Calculated properties

orthorhombic MgSiN2 [Pna21], -2.4% uniaxial strain along [100] | DFT-HSE06 | calculated E_gap: 5.65 eV [experiment: unstrained MgSiN2 (Pna21): band gap 5.6 eV (X-ray emission and absorption)]
NiSe2 [P-3m1], +2.4% biaxial strain in the (0001) plane, other dimensions held | mBEEF | calculated E_gap: 0.00 eV
RuCoAl [Cmcm], +1.6% biaxial strain in the (001) plane | HSE12 | calculated E_gap: 0.00 eV
ordered Mg0.75Cd0.25O [P4/mmm], lattice fixed to that of Mg3ZnO4 | r2SCAN+rVV10 | calculated E_gap: 2.30 eV
MgS4W [P2/c], biaxially strained by -4.5% in the (100) plane, cell otherwise fixed | DFT-HSE06 | calculated E_gap: 0.38 eV
ordered Ru2ZnSn0.5Ge0.5 [P4/mmm], lattice fixed to that of Ru4Zn2GaGe | DFT-r2SCAN | calculated E_gap: 0.00 eV
CuSe2Y [P2/m] | DFT-r2SCAN | calculated E_gap: 1.04 eV
HgI6RhTl [P312] | DFT-HSE06 | calculated E_gap: 1.68 eV
AuCa2P [Fm-3m], lattice fixed to that of Ba2AuP | PBEsol+D3 | calculated E_gap: 0.00 eV
CuInSn2 [P4/mmm], lattice fixed to that of Ag2CuIn | DFT-PBEsol | calculated E_gap: 0.00 eV
ordered Mg0.5Zn0.5S0.25Te0.75 [Pmm2], lattice fixed to that of Mg2Cd2STe3 | r2SCAN+D4+SOC | calculated E_gap: 1.40 eV
wurtzite zinc monoselenide | DFT-HSE06 | calculated E_gap: 2.49 eV [experiment: band gap 2.8 eV (wurtzite, 300 K, direct)]
AgAlSe2 (silver aluminium diselenide) [P3m1] | DFT-HSE06 | calculated E_gap: 1.87 eV [experiment: AgAlSe2 (chalcopyrite, I-42d): band gap 2.55 eV]
ordered SrS0.2Se0.8 [I4/mmm], 2 GPa | DFT-HSE06 | calculated E_gap: 3.03 eV
Ge5Pb [Imm2] | DFT-HSE06 | calculated E_gap: 0.00 eV
BaZrS3 (barium zirconium trisulfide) [Cmmm] | DFT-HSE06 | calculated E_gap: 1.38 eV [experiment: BaZrS3 (Pnma): band gap 1.92 eV (single crystal, 295 K, band-to-band photoluminescence)]
NaAgGa2S4 [I-42m] | DFT-PBEsol | calculated E_gap: 1.20 eV
CaGePt [Imm2], 1.5 GPa | HSEsol | calculated E_gap: 0.00 eV
paramontroseite vanadium(IV) oxide, under biaxial strain of -2% in the (001) plane | HISS (remark: doubtful) | calculated E_gap: 2.36 eV [experiment: unstrained VO2 (monoclinic): band gap 0.6 eV (semiconducting phase, approximate value)]
ordered Sr1.5Ca1.5Ag2Zn [C2/m] | DFT-HSE06 | calculated E_gap: 0.00 eV
ordered PbCdS0.5Se1.5 [R3m], lattice fixed to that of Sn2Cd2SSe3 | DFT-PBEsol | calculated E_gap: 0.23 eV
As2Ba2Mg2O [P6_3/mmc], lattice fixed to that of Ba2Mg2Sb2O | DFT-r2SCAN | calculated E_gap: 1.42 eV
LaPtRhY [Amm2] | HSEsol | calculated E_gap: 0.00 eV
PbSn3Te4 [Cmmm] | DFT-HSE06 | calculated E_gap: 0.30 eV